DFT results

orthorhombic CoCr$_4$Rh in Pmma (2 + 2 superlattice) was studied in PET-OMat-S (machine-learned potential), where its incompressibility equals 228 GPa. Pd2AlGa in P4/mmm (1 + 1 superlattice) was studied in DFT-r2SCAN, where its Debye temperature (elastic) equals 299.8 K. Within PET-MAD-S 1.6+D3(BJ) (machine-learned potential), rhombohedral AlBiHRb in R3m is found to have an E$_{form}$ of -0.35 eV per atom. orthorhombic AlCoNiYZr in Pmm2 (1 + 1 superlattice) was studied in DFT-HSE06, where its N(E) within ~0.4 eV of E$_F$ equals 0.576 states/eV per atom. Within optB88-vdW, NiZn3 in I4/mmm is found to have an E$_{form}$ of -0.24 eV per atom. Within DFT-PBEsol, NdMnGe in P4/nmm (remark: not the ground state) is found to have a N(E) within ~0.4 eV of E$_F$ of 2.817 states/eV per atom, a spin polarization near the Fermi level of 66.24 % and a maximum site-projected spin moment of 3.106 μB. In the lab, NdMnGe (P4/nmm) shows an ordered moment of 3.17 μB (for Mn, 2 K, neutron powder diffraction). hexagonal Cu$_3$Sn in P6$_3$/mmc was studied in LAK (remark: doubtful: it includes the strain energy of another functional's geometry), where its E$_{form}$ equals 0.08 eV per atom. In the lab, Cu3Sn (ε) shows a formation enthalpy of -33 kJ/mol, or -0.085 eV/atom (298 K). trigonal ordered In$_{0.5}$Ga$_{0.5}$As in P3m1 (3 + 3 superlattice) was studied in DFT-PBEsol, where its Debye temperature (elastic) equals 266.2 K. Within r²SCAN+D3(BJ), 3R-MoSe$_2$ in R3m is found to have a cell parameter a of 3.305 angstrom, a unit-cell parameter c of 19.45 angstrom, a density ρ of 6.871 g/cm3, an average nearest-neighbor distance ⟨d$_{NN}$⟩ of 2.526 angstrom and an average nearest-neighbor distance around Mo (CN = 6) of 2.527 angstrom. Measurements on it find a = 3.292, c = 19.392 Å (3-layer polytype, powder). Measurements on MoSe2 (hexagonal, P63/mmc) find a density of 6.9 g/cm³ (298 K). Within DFT-HSE06, cubic Cu$_3$FeSe$_4$ in P$\bar{4}$3m is found to have a theoretical band gap of 0.00 eV. tetragonal CoZr$_2$ in I4/mmm was studied in DFT (LDA), where its magnetic moment per atom equals 0.08 μB/atom. orthorhombic C$_2$Ge$_2$PbSn in Pmm2 (2 + 2 superlattice) was studied in DFT (LDA) (remark: doubtful: it includes the strain energy of another functional's geometry), where its E$_{form}$ equals 0.90 eV per atom. Within PET-MAD-S 1.6 (machine-learned potential), trigonal Cu$_4$LaLi$_2$P$_4$Y in P$\bar{3}$m1 (1 + 1 superlattice) is found to have an E$_{form}$ of -0.91 eV per atom. tetragonal BiNiRhSbSr in P4/nmm (1 + 1 superlattice) was studied in mBEEF, where its theoretical band gap equals 0.00 eV. PbIn2ZnSr in I4mm was studied in DFT-r2SCAN, where its density ρ equals 7.097 g/cm3, its average nearest-neighbor distance ⟨d$_{NN}$⟩ equals 2.899 angstrom, its cell parameter a equals 4.835 angstrom, its unit-cell parameter c equals 11.81 angstrom and its average distance from Pb to the nearest atom equals 2.705 angstrom. trigonal AgCdP$_2$Sc in P3m1 was studied in WC (remark: doubtful: it includes the strain energy of another functional's geometry), where its E$_{form}$ equals -0.56 eV per atom. Within vdW-DF2, trigonal AlNi$_2$Sn$_2$ in P$\bar{3}$m1 is found to have a N(E) within ~0.4 eV of E$_F$ of 0.484 states/eV per atom. rhombohedral CdInSbSe in R3m was studied in MVS, where its directionally averaged hole effective mass (harmonic mean) equals 0.210 m_e. orthorhombic AuCuMg4Sr2 in Amm2, No. 38 (1:1 superlattice) was studied in DFT-r2SCAN, where its N(E) within ~0.4 eV of E$_F$ equals 0.513 states/eV per atom. tetragonal AlNb$_2$W in P4/mmm was studied in DFT (LDA) (remark: doubtful: it includes the strain energy of another functional's geometry), where its E$_{form}$ equals -0.09 eV per atom. monoclinic HfNTiZr in Cm (2 + 2 superlattice) was studied in DFT-r2SCAN, where its N(E) within ~0.4 eV of E$_F$ equals 0.654 states/eV per atom. Ag2B in P63/mmc was studied in DFT-HSE06, where its N(E) within ~0.4 eV of E$_F$ equals 0.281 states/eV per atom. Within DFT-PBEsol, orthorhombic AgAuPdSe in Amm2 (1 + 1 superlattice) is found to have an atomic volume of 17.5 Å³ per atom. A 2D sheet of FI$_2$La (two layers, parallel, I over La) was studied in HSE12, where its theoretical lowest direct band-gap energy E$_{dir}$ equals 4.116 eV. orthorhombic AgMgSc$_2$ in Cmcm was studied in DFT-r2SCAN, where its cell parameter a equals 6.969 angstrom, its cell parameter along the b axis equals 10.04 angstrom, its unit-cell parameter c equals 4.882 angstrom, its density ρ equals 4.317 g/cm3, its average nearest-neighbor distance ⟨d$_{NN}$⟩ equals 2.940 angstrom and its average nearest-neighbor distance around Mg (CN = 14) equals 3.218 angstrom. Within DFT-r2SCAN, hexagonal As$_2$CoMo in P6$_3$/mmc is found to have a N(E) within ~0.4 eV of E$_F$ of 0.440 states/eV per atom. Within OFR2, HfMn2P2 in I4/mmm (remark: doubtful: it includes the strain energy of another functional's geometry) is found to have an E$_{form}$ of -0.79 eV per atom. monoclinic C$_3$N$_6$Y$_2$ in C2/m was studied in DFT-r2SCAN, where its E$_{form}$ equals -1.01 eV per atom. trigonal CHf$_3$NZr$_3$ in P3 (1 + 1 superlattice) was studied in DFT-PBEsol, where its atomic volume equals 17.7 Å³ per atom. Within DFT-r2SCAN, orthorhombic AsBaCu in Cmcm is found to have a cell parameter a of 4.897 angstrom, a cell parameter along the b axis of 14.70 angstrom, a unit-cell parameter c of 4.928 angstrom, a density ρ of 5.164 g/cm3, an average nearest-neighbor distance ⟨d$_{NN}$⟩ of 2.635 angstrom and an average nearest-neighbor distance around Cu (CN = 4) of 2.388 angstrom. tetragonal PbPdPtYb in P4/mmm (1 + 1 superlattice) was studied in DFT (LDA), where its theoretical band gap equals 0.00 eV. MgZnSe2 in Cmmm (1 + 1 superlattice) was studied in TASK, where its directionally averaged hole effective mass (harmonic mean) equals 0.767 m_e.